Simulation summary

With PBEsol, we obtain for LaSeO3Cl (#11) a formation energy per atom of -2.06 eV per atom. Calculations on Au2MnGeSe4 (#121) with SCAN (remark: doubtful: it includes the strain energy of another functional's geometry) yield a formation energy per atom of -0.22 eV per atom. Calculations on hexagonal VSi2 with PBEsol yield a formation energy per atom of -0.59 eV per atom. In the lab, VSi2 (P6422) shows a formation enthalpy of -30 kcal/mol (298 K). With r²SCAN, we obtain for AgNbO3 (#99) a formation energy per atom of -2.11 eV per atom. With r²SCAN, we obtain for NbAgIn2 (#123) a formation energy per atom of -0.02 eV per atom. Calculations on LaTaAsO (#129) with HSE06 yield a formation energy per atom of -2.00 eV per atom. With rev-vdW-DF2, we obtain for MoAgNi2 (#139) a formation energy per atom of 0.26 eV per atom. Calculations on Y2C (P-3m1) with LDA+SOC (remark: doubtful: it includes the strain energy of another functional's geometry) yield a formation energy per atom of -0.28 eV per atom. Calculations on CaPd2GeSi (#107) with PBEsol yield a formation energy per atom of -0.80 eV per atom. Calculations on ordered CuIn0.5Al0.5SSe (#1) with LDA (remark: doubtful: it includes the strain energy of another functional's geometry) yield a formation energy per atom of -0.61 eV per atom. Calculations on ordered InSe0.5S0.5 (#160) with PET-MAD-S 1.6+D3(BJ) (machine-learned potential) yield a formation energy per atom of -0.71 eV per atom. With r²SCAN, we obtain for alpha-PbO2-type CaCl2 a formation energy per atom of -2.72 eV per atom. Experiment gives CaCl2 (Pnnm) a formation enthalpy of -795.7 kJ/mol (298 K, experimental value from the JANAF tables). With LDA, we obtain for Mg3HgS4 (P-43m) a formation energy per atom of -1.21 eV per atom. With PET-OMat-S (machine-learned potential), we obtain for NbMo3V8 (#115) a formation energy per atom of -0.02 eV per atom. With RPA@r²SCAN, we obtain for CoCuTi2 (Imm2) (remark: doubtful: it includes the strain energy of another functional's geometry) a formation energy per atom of -0.07 eV per atom. Calculations on ZrIrPtZn (#119) with LDA yield a formation energy per atom of -0.80 eV per atom. Calculations on CdAlSbS (R3m) with PET-OMAD-S (machine-learned potential) yield a formation energy per atom of -0.42 eV per atom. With HSE06, we obtain for Mg2Li (#15) a formation energy per atom of -0.04 eV per atom. With r²SCAN, we obtain for BaAg2SiS4 (#23) a formation energy per atom of -1.09 eV per atom. Calculations on Co2TaSi2 (#139) with PBEsol yield a formation energy per atom of -0.57 eV per atom. Calculations on ordered Ge0.5Sn0.5TaC (#119) with AM05 yield a formation energy per atom of 0.74 eV per atom. With SevenNet-0 (machine-learned potential), we obtain for Ba2H3Br (#164) a formation energy per atom of -1.06 eV per atom. Calculations on Sn3TeS2Se3 (#156) with r²SCAN (remark: doubtful: it includes the strain energy of another functional's geometry) yield a formation energy per atom of -0.37 eV per atom. With vdW-DF, we obtain for Co3IrSb4TeSe3 (R3) (remark: doubtful: it includes the strain energy of another functional's geometry) a formation energy per atom of -0.03 eV per atom.